Calculated properties

- HfC2 (space group P6/mmm), on the lattice of HfB2: DFT (PBEsol) computed band gap 0.0 eV
- AgGa3As2Se2 (space group P-4m2), +2.4% biaxial strain in the (110) plane, other dimensions held: DFT-LDA computed band gap 0.0 eV
- tetragonal ZnMgO₂ (space group P4̄m2), -1% biaxial strain parallel to (001): B3LYP computed band gap 3.9 eV; vs measured: ZnMgO2 (alloy, P63mc): band gap = 4.5 eV (film)
- hexagonal dizirconium silicide (Zr₂Si) (space group P6̄2m): r2SCAN meta-GGA computed band gap 0.0 eV; vs measured: Zr2Si (tetragonal, I4/mcm): band gap = 0 eV (metallic, no gap)
- rhombohedral CsClBr₆ (space group R3̄m): HSE06 hybrid DFT computed band gap 2.4 eV
- orthorhombic TaBa₂ScO₆ (space group Amm2): HSE06 hybrid DFT computed band gap 2.8 eV; vs measured: TaBa2ScO6 (Fm-3m): band gap = 4.66 eV (powder, diffuse reflectance)
- rhombohedral Al₂Ga₃In₂P₇ (space group R3m), using the In₂Ga₃Al₂As₇ cell parameters: vdW-DF-C09 computed band gap 0.5 eV
- ZrTiO4 (space group C2), -3% biaxial strain in the (001) plane: r2SCAN meta-GGA computed band gap 2.9 eV; vs measured: unstrained ZrTiO4 (alloy, Pbcn): band gap = 3.65 eV (diffuse reflectance at room temperature)